Calculated properties

- Bi2MgO6 [P42/mnm]: r2SCAN r2SCAN-calculated ε_inf 5.91
- BiAlO3 [R-3, No. 148]: r2SCAN r2SCAN-calculated ε_inf 3.80
- ZnSiN2 [Pca21, No. 29]: r2SCAN r2SCAN-calculated ε_inf 4.83
- Hg8ZnTe9 [C2, No. 5]: r2SCAN r2SCAN-calculated ε_inf 14.10
- Tl4TiS4 [P-43m, No. 215]: r2SCAN r2SCAN-calculated ε_inf 8.11
- monoclinic Dy2O3 [C2/m, No. 12]: r2SCAN r2SCAN-calculated ε_inf 4.09 [observed: Dy2O3 (phase not stated): electronic permittivity 3.42 (optical-region permittivity, evaporated thin film, amorphous or polycrystalline)]
- MgAl2Si10O24 [P1]: r2SCAN r2SCAN-calculated ε_inf 1.94
- YBiAsCl3 [P-3, No. 147]: r2SCAN r2SCAN-calculated ε_inf 5.67
- Cd2ZnPSCl [Cc, No. 9]: r2SCAN r2SCAN-calculated ε_inf 5.51
- sulvanite (Cu3VS4): r2SCAN r2SCAN-calculated ε_inf 6.83
- β-Ga2Se3 [Cc]: r2SCAN r2SCAN-calculated ε_inf 6.94 [observed: Ga2Se3 (phase not stated): electronic permittivity 8.9]
- spinel ZnGa2O4 [Fd-3m]: r2SCAN r2SCAN-calculated ε_inf 3.83 [observed: electronic permittivity 3.78 (single crystal, infrared ellipsometry)]
- Cu3ZnGa2Si5AsP12 [P1]: r2SCAN r2SCAN-calculated ε_inf 12.47
- Rb2Ti6O13 [C2/m]: r2SCAN r2SCAN-calculated ε_inf 4.83
- GeS [Pm]: r2SCAN r2SCAN-calculated ε_inf 11.63 [observed: GeS (Pnma): electronic permittivity 14.8 (along c)]
- YWO4 [P-1, No. 2]: r2SCAN r2SCAN-calculated ε_inf 4.84